Simulation summary

cubic Hg<sub>3</sub>Se<sub>2</sub>Cl<sub>2</sub> (I2<sub>1</sub>3) by PBEsol+D3(BJ) => calculated minimum direct band gap 1.820 eV [observed: band gap = 3.2 eV]
orthorhombic dicalcium cuprate (Ca<sub>2</sub>CuO<sub>3</sub>) (Immm) by HSE06 => calculated E<sub>g</sub> 0.0 eV [observed: band gap = 1.7 eV (electron spectroscopy)]
rhombohedral ordered In<sub>0.2</sub>Ga<sub>0.8</sub>P (R3m), +1% uniaxial strain along [0001] by r2SCAN => average lateral strain -0.187 %
hexagonal AgZn<sub>5</sub> (P-62m) by PBEsol => C<sub>33</sub> 158.8 GPa, C<sub>44</sub> 61.09 GPa, intraband plasma frequency ω<sub>p</sub> (isotropic average) 6.713 eV, Drude plasma frequency for light polarized in the basal plane 5.980 eV, unscreened plasma frequency along c 7.980 eV, bulk resistivity × MFP, directional mean 14.66 10⁻¹⁶ Ω m²